Na3Ba2B6O12F (P63/m): calculated and measured properties

Volume
- calculated, r2SCAN: 12.33 Å³/atom
- expt.: 12.32 Å³/atom (296 K, diffraction)